First-principles data

According to G0W0+BSE, C6H2B2Cl2Se4 (P-1, #2) (under 2 GPa pressure) has an electron–hole binding energy of the lowest direct excitonic state of 0.786 eV, an optical gap (lowest bright exciton) of 3.609 eV and a 589 nm refractive index with excitonic contributions included of 2.128.
At the GGA-PBEsol level, LiH3N3C3S3Cl (R3m, #160) shows a frequency of the lowest Γ-point optical mode (negative values denote imaginary frequencies) of -82.12 cm-1, an average high-frequency dielectric constant of 3.666 and a n_∞ (orientational average) of 1.915.
At the GGA-PBEsol level, monoclinic aluminum niobate (C2/m, #12) ([100]–[010] shear strain: +3%) shows a ΔE vs. the undeformed cell of 1.973 meV/atom and a shear component of the stress tensor of 1.796 GPa.
At the DFT-LDA level, NiCo5MoTa (P4/mmm, #123) shows a net spin moment of 0.00 μB per atom.
According to r²SCAN, TlY3 (Pm-3m, #221) ((111) plane strained biaxially by +0.75%) has a V/N of 28.9 Å3/atom.
According to SCAN, InGaAs2 (P3m1) has a V/N of 25.5 Å3/atom.
At the TASK level, C18H10Cl2Sb2O4 (P21/c, #14) shows a density of electronic states g(E) within roughly 0.4 eV on either side of the Fermi level of 0.054 states/eV per atom.
According to HISS, Mn3Ge (P63/mmc, #194) has a density of electronic states g(E) within roughly 0.2 eV on either side of the Fermi level of 0.354 states/eV per atom, a degree of spin polarisation around E_F of -28.78 % and a max. atomic spin moment m_s of 3.626 μB. As measured, it has an ordered moment of 2.2 μB (hexagonal, breathing kagome, for Mn, 10 K, polarized neutron diffraction).